Computed values

HSE06 gives Rb2NaTaS4 [Fddd, No. 70] a calculated bandgap of 3.80 eV. HSEsol predicts that RaSrI4 [P21/m, No. 11] has a calculated bandgap of 4.20 eV. PBE predicts that PbBi2Se4 [R-3m, No. 166] has a calculated bandgap of 0.80 eV. Measurements on it find a band gap of 0.32 eV. r2SCAN gives Sr2SiS4 [P21/m, No. 11] a calculated bandgap of 3.40 eV. Measurements on Sr2SiS4 (P21/m) find an optical gap of 4.35 eV (roughly, the onset of absorption, at an unstated temperature, by diffuse reflectance, on a powder). HSE06 gives RbYCl3 [P63/mmc, No. 194] a calculated bandgap of 0.00 eV. r2SCAN predicts that K2FeF6 [C2/m] has a calculated bandgap of 0.46 eV. HSE06 predicts that Na5NpO6 [C2/m] has a calculated bandgap of 3.25 eV. HSE06 gives tetragonal bismuth oxybromide a calculated bandgap of 3.04 eV. In the lab, it shows a band gap of 2.8 eV. HSE06 gives TlPb2F5 [I4/mcm, No. 140] a calculated bandgap of 5.31 eV. r2SCAN predicts that NaBi2FeS5 [P2/m] has a calculated bandgap of 0.00 eV. GW (G0W0 from r2SCAN) gives BaSrPtH6 [Aea2] (start: r²SCAN) a calculated bandgap of 2.59 eV. HSE06 gives ThMnCN [Pnma, No. 62] a calculated bandgap of 0.10 eV. r2SCAN gives Li4Ir3SnC [P63] a calculated bandgap of 0.00 eV. HSE06 predicts that ordered Cs0.5Li0.5Sn [Fd-3m, No. 227] has a calculated bandgap of 0.73 eV. HSE06 gives VO(PO4) (vanadyl phosphate) [C2/m, No. 12] a calculated bandgap of 3.35 eV. r2SCAN+rVV10 predicts that LiInO2 (lithium indium oxide) [I41/amd, No. 141] has a calculated bandgap of 2.58 eV. Experiment gives LiInO2 (I41/amd) an optical gap of 4.0 eV (from a Tauc plot, at an unstated temperature, by diffuse reflectance, on a powder). PBE gives Li2PtGa [F-43m, No. 216] a calculated bandgap of 0.00 eV. r2SCAN predicts that GaTaF6 [P-1] has a calculated bandgap of 0.76 eV. HSE06 predicts that LiAlF4 [Pnc2] has a calculated bandgap of 9.99 eV. HSE06 predicts that Bi2ThO4Se [P4/mmm, No. 123] has a calculated bandgap of 0.74 eV. r2SCAN+U+rVV10 gives CoMn2O4 [Cm] a calculated bandgap of 0.21 eV. HSE06 gives Rb2Pb2Se3 [I213, No. 199] a calculated bandgap of 1.95 eV. HSE06 predicts that Rb2Hg(TeO3)2 [R-3m] has a calculated bandgap of 3.81 eV. DD-r2SCANH predicts that Ca(BH4)2 (calcium borohydride) [C2, No. 5] has a calculated bandgap of 8.37 eV.